Computed values

We ran r²SCAN on YAl2N3 (space group Cmcm) and found that its calculated band gap is 2.26 eV. We ran GGA-PBE on Ba2TiPbO6 (space group P4/mmm) and found that its shear modulus (Hill average) is 77.94 GPa, its Young's modulus (Hill average) is 192.9 GPa, its elastic constant C11 is 230.6 GPa, its elastic constant C12 is 72.79 GPa, its elastic constant C13 is 68.06 GPa and its elastic constant C33 is 222.6 GPa. When barium hexaboride (BaB₆) (space group Pm3̄m) (ε_biax = -1.5% in the (111) plane) is calculated with revPBE+D3(BJ), the lowest optical phonon at the zone centre (negative if imaginary) is 192.6 cm⁻¹. We ran RPBE on Cd₂PI (space group R3m) (remark: doubtful: the gap is so narrow that the bands may be inverted) and found that its hole mass (harmonic mean over directions) is 0.136 m_e. When calcium metasilicate (CaSiO₃) (space group R3̄c) is calculated with HSE06@PBE, the calculated smallest direct gap is 5.659 eV. We ran MACE-MPA-0 (machine-learned potential) on MgB₂TiO₆ (space group R3̄) and found that its shear modulus (Hill average) is 85.56 GPa, its Young's modulus (Hill average) is 215.3 GPa, its elastic constant C11 is 335.3 GPa, its elastic constant C12 is 103.0 GPa, its elastic constant C13 is 68.57 GPa and its elastic constant C33 is 221.4 GPa. We ran PET-MAD-S 1.6 (machine-learned potential) on NiWNb₂Mo₄ (space group P4/mmm) (ε_biax = +0.5% in the (001) plane) and found that its energy relative to the unstrained cell is 0.716 meV/atom and its mean in-plane stress, positive in tension is 1.450 GPa. When PbZrO3 (space group Amm2) (+2% biaxial strain in the (001) plane) is calculated with GGA-PBE, the calculated band gap is 2.68 eV. We ran GGA-PBEsol on BaTi2SnO6 (space group Fm-3m) (on the lattice of PbTi2SnO6) and found that its electron effective mass is 0.58 m_e. We ran PBE+D3(BJ) on ordered Mg₀.₂₅Zn₀.₇₅S (space group Pm3̄m) (at a pressure of 2.5 GPa) and found that its calculated band gap is 0.00 eV. As measured, Mg0.25Zn0.75S (alloy, P63mc) has a band gap of 3.95 eV (film, 300 K, optical transmission). We ran GGA-PBE on CoPt₃Si₄ (space group I4mm) and found that its formation energy is -0.55 eV/atom. When Cu3Au-type PdAu₃ (-1.5% [001] uniaxial strain) is calculated with PET-OMat-S (machine-learned potential), the energy relative to the unstrained cell is 0.387 meV/atom and the uniaxial stress, positive in tension is -0.494 GPa. When CoCuSn₂ (space group Pmn2₁) is calculated with GGA-PBEsol (remark: doubtful: it includes the strain energy of another functional's geometry), the formation energy is -0.02 eV/atom. We ran rVV10 on lead(II) telluride (PbTe) (space group Cmcm) and found that its volume is 35.4 Å³/atom. In experiments on PbTe (Fm-3m), the volume is 33.73 Å³/atom (diffraction). When Ba2PbSnO6 (space group P4/mmm) is calculated with WC (remark: doubtful), the density of states within about 0.2 eV of the Fermi level is 0.088 states/eV per atom. We ran GGA-PBE on KFeTe₂ (space group C2/c) and found that its shortest distance from Fe to its first shell of neighbours is 2.541 Å and its longest distance from Fe to its first shell of neighbours is 2.555 Å.